DFT results

Calculations on Ba2HgMoO6 (I4/m) with r2SCANh yield an electronic permittivity of 5.14, a lowest optical vibration at Γ of 46 cm⁻¹ and a highest vibration at Γ, with the longitudinal shift of 798 cm⁻¹. Calculations on Co2 Cs2 Pt1 Te6 (P21/c) with r2SCAN yield a density of 6.29 g/cm³, an energy above competing phases of 49 meV/atom and a cohesive energy of 3.25 eV/atom. Calculations on Ga4GeO8 (C2/m) (temperature: 300) with Boltzmann equation in PET-MAD, on a structure that the potential relaxed and DFT didn't yield a mean lattice thermal conductivity at 300 K by the Boltzmann equation in a learned potential of 14.33 W/(m K), a lattice thermal conductivity in its best direction at 300 K by the Boltzmann equation in a learned potential of 22.11 W/(m K), a lattice thermal conductivity in its worst direction at 300 K by the Boltzmann equation in a learned potential of 9.52 W/(m K), a ratio of the best direction's lattice thermal conductivity to the worst's at 300 K by the Boltzmann equation in a learned potential of 2.32, a mean lattice thermal conductivity with one isotope of each element at 300 K by the Boltzmann equation in a learned potential of 14.51 W/(m K) and a mean width of the phonons, as a share of their frequency, at 300 K by the Boltzmann equation in a learned potential of 1.42 %. With r2SCAN with spin-orbit coupling, we obtain for Ag1 Au1 Se1 (Fddd) an inversion energy by r2SCAN (negative if inverted) of 0.95 eV. Calculations on the (211) surface of CuGe2 (Fm-3m) with r2SCAN yield a surface energy of 0.61 J/m2. With r2SCAN+rVV10, we obtain for Bi3 P3 S8 W4 (P3) a volume of 23.0 Å³/atom. With Boltzmann equation in r2SCAN, we obtain for Ba3GaN3 (P63/m) (temperature: 300) a mean lattice thermal conductivity at 300 K by the Boltzmann equation in r2SCAN of 2.30 W/(m K), a lattice thermal conductivity in its worst direction at 300 K by the Boltzmann equation in r2SCAN of 1.82 W/(m K), a ratio of the best direction's lattice thermal conductivity to the worst's at 300 K by the Boltzmann equation in r2SCAN of 1.79, a mean width of the phonons, as a share of their frequency, at 300 K by the Boltzmann equation in r2SCAN of 3.22 % and a share of the lattice thermal conductivity that is tunnelling between modes at 300 K by the Boltzmann equation in r2SCAN of 9.84 %. When RbNbO3 (P-1) is measured, the volume is 17.24 Å³/atom (diffraction). Calculations on rubidium niobate (Cm) with r2SCAN yield a volume of 13.8 Å³/atom. Calculations on CdZn3Se4 (P63mc) (carriers: electrons) with PBEsol, with HSE06's band energies yield an electron mobility from full matrix elements, along the best axis of 840 cm²/(V s), an electron mobility in the basal plane, where the crystal is tetragonal, trigonal or hexagonal of 800 cm²/(V s), an electron mobility along c, where the crystal is tetragonal, trigonal or hexagonal of 840 cm²/(V s), a weighted electron mobility, the mobility times the density-of-states mass to the power 3/2 of 39 cm²/(V s), a momentum relaxation time of electrons of 65 fs and a size of the Seebeck coefficient with 10¹⁸ electrons per cm³, by that model of 210 μV/K. Calculations on Ti3Ni11H2 (Cmmm) with r2SCAN yield a net magnetic moment of 0.00 μB/atom. Calculations on the (0001) surface of In2Ga3O7 (R-3m) with r2SCAN (remark: perhaps lowered by a distortion) yield a surface energy of 1.20 J/m2. Calculations on TaB (Cmcm) with PBEsol, harmonic yield a lowest optical phonon at Γ (negative if imaginary) by PBEsol of 168 cm⁻¹, a highest phonon at Γ without the LO shift by PBEsol of 607 cm⁻¹, a lowest phonon among the waves that double the cell (negative if imaginary) by PBEsol of 131 cm⁻¹, a most imaginary phonon (negative, or 0 if there is none) by PBEsol of 0 cm⁻¹, a top of the phonon spectrum by PBEsol of 685 cm⁻¹ and a mean phonon frequency by PBEsol of 377 cm⁻¹. Calculations on Bi2 Sr4 Te1 (I-42d) with r2SCAN+rVV10 yield a formation energy of -1.41 eV/atom. With r2SCAN, we obtain for AlTi3N2 MAX phase a formation energy of -1.51 eV/atom. With r2SCAN+rVV10, we obtain for Bi3 Sb13 Zn8 (P1) (temperature: 300) a lattice thermal conductivity in its best direction at 300 K by the Boltzmann equation in r2SCAN of 4.76 W/(m K), a mean lattice thermal conductivity with one isotope of each element at 300 K by the Boltzmann equation in r2SCAN of 4.36 W/(m K), a share of the heat-carrying phonons' scattering that is by four-phonon collisions at 300 K by the Boltzmann equation in r2SCAN of 9.6 %, a free path beyond which half of the heat is carried at 300 K by the Boltzmann equation in r2SCAN of 201.1 nm, a lattice thermal conductivity along a at 300 K by the Boltzmann equation in r2SCAN of 4.64 W/(m K) and a lattice thermal conductivity along b at 300 K by the Boltzmann equation in r2SCAN of 4.74 W/(m K). Calculations on Ti3SnO8 (P-4m2) with HSE06 yield a computed least direct gap of 3.91 eV, a density of 4.54 g/cm³ and an energy above competing phases of 39 meV/atom. With r2SCAN, we obtain for P1 S1 Si1 (Pnna) a formation energy of -0.45 eV/atom. Calculations on LaSeS (P21/c) with HSE06 yield a computed least direct gap of 1.59 eV. Calculations on IrPd2PtCu4As (Amm2) with r2SCAN, intrinsic part, bands filled at 300 K yield a spin Hall conductivity in r2SCAN of 490 ħ/e S/cm and a spin Hall conductivity in r2SCAN with the spin along its own flow of 234 ħ/e S/cm. With r2SCAN+U, we obtain for Al1 Cr4 Li1 O8 (F-43m) a volume of 9.8 Å³/atom. Calculations on Cu1 F7 Ga1 Sc1 (P-1) with r2SCAN+D4 yield a formation energy of -3.07 eV/atom. With r2SCAN+U, we obtain for Mg1 Ni3 O8 Zn1 (R-3m) a density of 4.78 g/cm³ and an energy above competing phases of 90 meV/atom. With r2SCAN+rVV10, we obtain for Mo1 O1 S1 (R3m) a volume of 14.2 Å³/atom. With r2SCAN, we obtain for YB2C2 (I4/mcm) a volume of 10.2 Å³/atom. Calculations on PbHfV2O8 (P-1) with r2SCAN+U yield a formation energy of -2.58 eV/atom. Calculations on ordered Sn0.75Ge0.25 (Pmn21) (temperature: 300, bands: hse06, doping: 18) with Boltzmann transport in two models of scattering (r2SCAN's bands fitted to HSE06's, with spin-orbit coupling) yield a two-signed Seebeck coefficient at 300 K of 0.0 μV/K. With r2SCAN+U, we obtain for Au1 Co2 Cu1 O4 (R-3m) a formation energy of -0.96 eV/atom. With r2SCAN, we obtain for Ag2 As1 S3 (Cm) a volume of 22.4 Å³/atom. With r2SCAN+rVV10, we obtain for MgCdSb4 (C2221) a bulk modulus of 36 GPa. With r2SCAN, we obtain for V1 W3(210) (Pm-3n) a surface energy of 3.40 J/m2. With r2SCAN, we obtain for monoclinic cadmium metasilicate (temperature: 300) a share of the heat-carrying phonons' scattering that is by four-phonon collisions at 300 K by the Boltzmann equation in r2SCAN of 13.0 % and a free path beyond which half of the heat is carried at 300 K by the Boltzmann equation in r2SCAN of 19.0 nm. With r2SCAN+D4, we obtain for H2 N1 Y2 (P-3m1) a volume of 12.6 Å³/atom.